AM05 run on cubic Rh₂ZnZr in No. 225 finished: density of states within about 0.2 eV of the Fermi energy = 0.227 states/eV per atom, average vF = 4.736 10⁵ m/s
MACE-MPA-0 (machine-learned potential) run on Au2Sb in Fm-3m finished: atomic volume = 23.5 A^3/atom
PBEsol+D3(BJ) run on monoclinic As₂Mg₂PSbSi₂ in No. 5, biaxial ε∥ = +1.5%, (001) plane finished: calculated Eg = 0.90 eV
rev-vdW-DF2 run on Mg2Zn3STe4 in R3m (remark: doubtful: it includes the strain energy of another functional's geometry) finished: formation energy from the elements = -0.68 eV/atom
vdW-DF2 run on monoclinic Ag₂AuLu₃Pd₆ in No. 12 (remark: doubtful: it includes the strain energy of another functional's geometry) finished: formation energy from the elements = -0.68 eV/atom
r2SCAN meta-GGA run on tetragonal MgSnTe₄Zn₂ in No. 82, in the unit cell of CdSnZn₂Te₄ finished: lowest zone-center optical phonon frequency (negative if imaginary) = 36.02 cm⁻¹
GGA-PBEsol run on monoclinic CaGe₂In₂ in No. 12 finished: density of states within about 0.4 eV of the Fermi energy = 0.173 states/eV per atom
MS-PBEl run on cubic CdMgSc₂ in No. 225 finished: atomic volume = 22.8 A^3/atom
r²SCAN+D3(BJ)-ATM run on monoclinic AlGaO₈V₂ in No. 12 finished: atomic volume = 11.0 A^3/atom
r2SCAN meta-GGA run on Hg4Zn2S3Se3 in P3m1 finished: unit-cell parameter a = 4.131 angstrom, lattice parameter c = 20.66 angstrom, mass per unit volume = 6.887 g/cm^3, average distance from each atom to its closest neighbor = 2.504 angstrom, minimum first-shell coordination distance d_min of S = 2.324 angstrom, longest S–X distance (X = first-shell neighbor) = 2.564 angstrom
HSE06 hybrid DFT run on cubic AlGePt in No. 216, in the unit cell of PtAlSn finished: calculated Eg = 0.00 eV
HSE06 hybrid DFT run on orthorhombic P₂Ru₂Y in No. 69 finished: atomic volume = 15.3 A^3/atom
PET-OMat-S (machine-learned potential) run on TaAg in P4/mmm finished: atomic volume = 17.6 A^3/atom
r2SCAN meta-GGA run on orthorhombic NbNiTa in No. 46 finished: atomic volume = 15.5 A^3/atom
PBEsol0 run on HfZr4S3Se7 in P3m1, +3% uniaxial strain along [11-20] finished: calculated direct band gap = 2.039 eV
HSE06+D3(BJ) run on rhombohedral As₂BiSb in No. 160 (remark: without LO-TO splitting) finished: ω_max(Γ) = 223 cm⁻¹
HSE06 hybrid DFT run on cubic GeO₈Zr₃ in No. 215 finished: Poisson's ratio νH in the Hill approximation = 0.316, longitudinal sound velocity vl (polycrystalline) = 7.834 km/s, speed of sound (shear waves, polycrystal) = 4.065 km/s, elastic Debye temperature θD = 614.1 K
HSE06 hybrid DFT run on tetragonal HfN₃TiW in No. 107 (remark: doubtful) finished: density of states within about 0.2 eV of the Fermi energy = 0.207 states/eV per atom
r²SCAN+D3(BJ) run on Bi4Se4I3Cl in Cm finished: atomic volume = 33.9 A^3/atom
r2SCAN meta-GGA run on monoclinic Cd₂HgSSe₂ in No. 8 finished: mass per unit volume = 6.106 g/cm^3, average distance from each atom to its closest neighbor = 2.597 angstrom, unit-cell parameter a = 15.85 angstrom, length of lattice vector b = 4.294 angstrom, lattice parameter c = 10.20 angstrom, lattice parameter β (conventional cell) = 105.4 degrees
PET-OMAD-S (machine-learned potential) run on hcp Ru finished: VRH shear modulus G = 191.7 GPa, Young's modulus E in the Hill approximation = 480.9 GPa, elastic tensor component C11 = 583.1 GPa, elastic tensor component C12 = 177.1 GPa, elastic tensor component C13 = 194.7 GPa, elastic tensor component C33 = 635.9 GPa [measured: shear modulus = 172.6 GPa, Young's modulus = 432 GPa (hcp), C11 = 562.6 GPa (hcp, single crystal, 298 K), C12 = 188 GPa, C13 = 168 GPa, C33 = 624.2 GPa (hcp)]
DFT-LDA run on orthorhombic AgHf₂Ni in No. 38 finished: density of states within about 0.2 eV of the Fermi energy = 1.000 states/eV per atom, average vF = 2.480 10⁵ m/s
DFT-LDA run on cubic AgInZr in No. 216 (remark: without LO-TO splitting) finished: ω_max(Γ) = 196 cm⁻¹
rigid-ion Morse (force field) run on cubic Mg₄O₈SiSn in No. 216 finished: longitudinal sound velocity vl (polycrystalline) = 7.430 km/s, speed of sound (shear waves, polycrystal) = 3.749 km/s, elastic Debye temperature θD = 566.6 K